r2SCAN run on Ti2ON2 in P1 finished: electronic permittivity by r2SCAN = 10.00
r2SCAN run on Ag3PSe4 in Pmn21, orthorhombic finished: electronic permittivity by r2SCAN = 8.44
r2SCAN run on defect chalcopyrite zinc thiogallate finished: electronic permittivity by r2SCAN = 5.62
r2SCAN run on Al2CS in I-42d, tetragonal finished: electronic permittivity by r2SCAN = 6.02
r2SCAN run on hemimorphite (Zn4Si2O7(OH)2·H2O) finished: electronic permittivity by r2SCAN = 2.68
r2SCAN run on Ba3Ga4O9 (barium gallium oxide) in P-1, triclinic finished: electronic permittivity by r2SCAN = 3.23
r2SCAN run on Pb3TiO5 (lead titanium oxide) in P21, monoclinic finished: electronic permittivity by r2SCAN = 5.29
r2SCAN run on ordered ZnSe0.5S0.5 in P-4m2, tetragonal finished: electronic permittivity by r2SCAN = 5.91
r2SCAN run on Na5AsSe4Br2 in Amm2, orthorhombic finished: electronic permittivity by r2SCAN = 3.69
r2SCAN run on Na2TeO3 in P21/c finished: electronic permittivity by r2SCAN = 3.31
r2SCAN run on BaSn(PO4)2 in C2/m finished: electronic permittivity by r2SCAN = 2.78
r2SCAN run on orthorhombic perovskite strontium zirconate in Pnma, orthorhombic finished: electronic permittivity by r2SCAN = 4.25
r2SCAN run on BiInO4 (bismuth indium oxide) in P21/c, monoclinic finished: electronic permittivity by r2SCAN = 6.10
r2SCAN run on BaH(OH) in Pnma, orthorhombic finished: electronic permittivity by r2SCAN = 3.52
r2SCAN run on ZnScGaO4 (zinc scandium gallium oxide) in P2/m, monoclinic finished: electronic permittivity by r2SCAN = 4.01
r2SCAN run on alpha-germanium monosulfide finished: electronic permittivity by r2SCAN = 10.31 [observed: electronic permittivity = 14.8 (along c)]